Ca2Pt2Al in Immm, uniaxially strained by +1.5% along [001]; r²SCAN; calculated band gap E_g 0.0 eV
Al3N2As in I-4m2, -0.75% biaxial strain parallel to (001); r²SCAN; average volume per atom 14 Å3/atom
1T-tantalum ditelluride in P-3m1; SCAN+rVV10; electronic density of states near the Fermi level (within about 0.2 eV) 0.570 states/eV per atom; average band velocity magnitude at E_F 5.332 10⁵ m/s
Hf5CN4 in R-3m; GGA-PBEsol; average volume per atom 12 Å3/atom
cubic spinel zinc gallate, uniaxially strained by +0.8% along [001]; GLLB-SC; calculated minimum direct energy gap 4.780 eV
γ-molybdenum monocarbide, uniaxially strained by +1% along [1-100]; DFT-LDA; calculated band gap E_g 0.0 eV; vs observed: unstrained MoC (phase not stated): band gap = 0 eV (a metal, no gap)
B19 TiPd; r²SCAN; average volume per atom 15 Å3/atom; vs observed: TiPd (Pm-3m): volume = 16.08 Å³/atom (diffraction)
Ni3Pd3InSn in Pm, +2% biaxial strain parallel to (010); MACE-MPA-0 (machine-learned potential); average volume per atom 15 Å3/atom
Zr2HfTaC2N2 in C2/m, using the Ti2HfTaC2N2 cell parameters; HSE; calculated band gap E_g 0.0 eV
Ni5Si3 in Cmmm; r²SCAN; average volume per atom 11 Å3/atom
ordered RbTa0.5Nb0.5O3 in Imm2; HSE; calculated band gap E_g 3.9 eV
WCo7 in Fm-3m, +2% biaxial strain parallel to (001); GGA-PBEsol; average volume per atom 11 Å3/atom